Computed values

We ran r2SCAN+U on orthorhombic CrNbMo2O10 in Pmc21, orthorhombic and found that its theoretical direct band gap is 2.63 eV and its theoretical E_gap with SO coupling is 2.59 eV. We ran hybrid DFT (HSE06) on monoclinic NaBeSi3P5 in C2/c, monoclinic and found that its theoretical direct band gap is 1.45 eV. We ran r2SCAN+rVV10 on monoclinic AsS2 in P21, monoclinic and found that its theoretical direct band gap is 1.43 eV. We ran hybrid DFT (HSE06) on orthorhombic Li2BeO2 in Ibam, orthorhombic and found that its theoretical direct band gap is 7.53 eV. We ran r2SCAN+rVV10 on tetragonal KNdCl4 in I41/amd, tetragonal (remark: 4f levels left out) and found that its theoretical direct band gap is 4.33 eV. We ran r2SCAN+U on triclinic Fe9O10 in P-1, triclinic and found that its theoretical direct band gap is 0.51 eV. We ran hybrid DFT (HSE06) on trigonal RbSm3Hf4Sb2Te2O24 in P-3, trigonal (remark: 4f levels left out) and found that its theoretical direct band gap is 5.10 eV. When MgCoS2 in I-42d is calculated with hybrid DFT (HSE06), the theoretical direct band gap is 3.63 eV. When orthorhombic In2AlAs3 in Pmn21, orthorhombic is calculated with hybrid DFT (HSE06), the theoretical direct band gap is 1.01 eV. When trigonal Li4Mg2Bi2Se in P-3m1, trigonal is calculated with hybrid DFT (HSE06), the theoretical direct band gap is 1.54 eV and the theoretical E_gap with SO coupling is 0.81 eV. We ran hybrid DFT (HSE06) on monoclinic NaInSiO3 in Cc, monoclinic and found that its theoretical direct band gap is 1.70 eV. When hexagonal AlSe (aluminium monoselenide) in P63/mmc, hexagonal is calculated with hybrid DFT (HSE06), the theoretical direct band gap is 3.26 eV, the theoretical E_gap with SO coupling is 2.33 eV, the mass per unit volume is 3.17 g/cc and the decomposition energy ΔEd (compound minus competing phases) is -11 meV per atom. When trigonal K2PdS in P3121, trigonal is calculated with hybrid DFT (HSE06), the theoretical direct band gap is 1.91 eV, the theoretical E_gap with SO coupling is 1.62 eV, the mass per unit volume is 3.32 g/cc and the decomposition energy ΔEd (compound minus competing phases) is 178 meV per atom. We ran hybrid DFT (HSE06) on tetragonal Mg2CdS3 in I4/mmm, tetragonal and found that its theoretical direct band gap is 3.23 eV. We ran hybrid DFT (HSE06) on YAl3S6 in P4/ncc and found that its theoretical direct band gap is 4.12 eV. We ran hybrid DFT (HSE06) on monoclinic CaAlSiN3 (calcium aluminum silicon nitride) in Cc, monoclinic and found that its theoretical direct band gap is 4.76 eV. As measured, CaAlSiN3 (alloy, Cmc21) has a band gap of 5.0 eV. We ran HSE06+D3 on HgCdZn(SH)S2Cl in Pm and found that its theoretical direct band gap is 2.52 eV, its theoretical E_gap with SO coupling is 2.51 eV, its mass per unit volume is 4.88 g/cc and its decomposition energy ΔEd (compound minus competing phases) is 40 meV per atom. We ran hybrid DFT (HSE06) on rhombohedral TeF6 (tellurium(VI) fluoride) in R-3, rhombohedral and found that its theoretical direct band gap is 6.92 eV. We ran hybrid DFT (HSE06) on monoclinic ScSbO4 in P2/c, monoclinic and found that its theoretical direct band gap is 4.04 eV and its theoretical E_gap with SO coupling is 4.04 eV. When orthorhombic ScInAl2O6 in Pna21, orthorhombic is calculated with DFT (r2SCAN), the theoretical direct band gap is 4.25 eV. When orthorhombic RaAgAuGeS4 in P21212, orthorhombic is calculated with hybrid DFT (HSE06), the theoretical direct band gap is 2.10 eV. We ran hybrid DFT (HSE06) on double perovskite barium yttrium niobate and found that its theoretical direct band gap is 4.55 eV, its mass per unit volume is 6.11 g/cc and its decomposition energy ΔEd (compound minus competing phases) is -46 meV per atom. Experimentally, Ba2YNbO6 (Fm-3m) has a band gap of 3.8 eV (powder, diffuse reflectance) and a density of 6.11 g/cm³. When tetragonal InAl4N5 in I-4, tetragonal is calculated with DFT (r2SCAN), the theoretical direct band gap is 3.36 eV. In the lab, Al0.8In0.2N (alloy, P63mc) shows a band gap of 4.24 eV (film, along c, 300 K, spectroscopic ellipsometry). When monoclinic RhTaO4 in P2/c, monoclinic is calculated with hybrid DFT (HSE06), the theoretical direct band gap is 2.82 eV and the theoretical E_gap with SO coupling is 2.67 eV.